DFT results

## SnBiSbTe$_4$, ultrathin sheet, isotropic in-plane strain of +3%
GLLB-SC results
mean electron mass: 0.13 electron masses

## YPb3 (Pm-3m), at 10 GPa
PBE results
calculated band gap: 0.00 eV
measured: YPb3 (L1_2, Pm-3m) at ambient pressure: band gap = 0 eV (a metal, no gap)

## GeSb$_2$Se$_2$Te$_2$ (R$\bar{3}$m)
PBE+D3(BJ) results
remark: doubtful: it includes the strain energy of another functional's geometry
energy of formation: -0.02 eV per atom

## gallium indium oxide (GaInO$_3$) (Cm)
LDA results
remark: doubtful
hole mass (harmonic mean over directions): 1.989 m_e

## calcium magnesium vanadium phosphide (CaMgV$_2$P$_4$) (P4/mmm)
PBE results
density of states within about 0.2 eV of the Fermi level: 0.773 states/eV per atom
spin polarisation near the Fermi level: 72.88 %
largest spin moment on one atom: 1.114 μB

## LiNiO$_6$I (P312)
r²SCAN results
calculated band gap: 1.31 eV

## Zn3As2 (Pn-3m), at 3 GPa
PBE results
calculated band gap: 0.00 eV
measured: Zn3As2 (tetragonal) at ambient pressure: band gap = 0.93 eV (300 K)

## tungsten molybdenum telluride (WMoTe$_4$), ultrathin sheet
PBE+U results
electron affinity: 3.84 eV

## SrPbZr2O6 (Pmm2)
HSE06 results
calculated smallest direct gap: 4.829 eV

## In$_2$Ga$_2$P$_3$Sb (Pm)
PBEsol results
volume: 24.5 Å³ per atom

## B2 BeNi, biaxially strained by +1.6% in the (001) plane
PBEsol results
lowest optical phonon at the zone centre (negative if imaginary): 485.0 cm⁻¹

## Sr2HfPbO6 (P4/mmm)
WC results
remark: doubtful
hole mass (harmonic mean over directions): 1.034 m_e

## CdZnTe2 (R3m), -1.2% biaxial strain in the (0001) plane
PBE results
mean electron mass: 0.06 electron masses

## tungsten disilicide (P6/mmm)
PET-OMAD-S (machine-learned potential) results
volume: 13.7 Å³ per atom
measured: WSi2 (I4/mmm): volume = 13.48 Å³/atom (diffraction)

## calcium zirconate (P3m1), biaxially strained by -2% in the (0001) plane
SevenNet-l3i5+D3(BJ) (machine-learned potential) results
energy relative to the unstrained cell: 10.11 meV/atom
mean in-plane stress, positive in tension: -6.578 GPa

## Mn-Ga-Al-Sn compound Mn$_2$GaAlSn$_2$ (P4mm)
SCAN results
net moment: 1.10 μB per atom

## Ag-Bi compound Ag$_4$Bi (Ccce), at a pressure of 1.5 GPa
PW91 results
volume: 21.7 Å³ per atom

## ordered PbS0.25Se0.25Te0.5 (C2/m, no. 12)
LDA results
remark: doubtful
hole mass (harmonic mean over directions): 0.089 m_e

## cobalt arsenide (P6$_3$/mmc)
WC results
remark: doubtful: it includes the strain energy of another functional's geometry
energy relative to the Pnma structure: 30.67 meV/atom

## Ag-Cu-In compound Ag$_3$Cu$_3$In$_2$ (Pm)
LDA results
energy of formation: 0.01 eV per atom

## Cs$_4$FeGe$_2$O$_7$ (P$\bar{1}$)
r²SCAN results
largest spin moment on one atom: 3.640 μB

## hafnium titanium silicide (HfTiSi$_4$) (F222), under uniaxial strain of +2% in the [001] direction
PBE results
lattice constant a: 4.917 Å
lattice constant b: 8.462 Å
lattice constant c: 8.927 Å
density: 6.057 g/cm³
mean distance to the nearest neighbour: 2.628 Å
shortest distance from Si to its first shell of neighbours: 2.610 Å

## Fe-Ni compound Fe$_7$Ni (C2/m)
PBEsol results
net moment: 2.25 μB per atom

## ruthenium silicide (Ru$_2$Si) (P6$_3$/mmc), in the Ni$_2$Si lattice
AM05 results
density of states within about 0.2 eV of the Fermi level: 0.997 states/eV per atom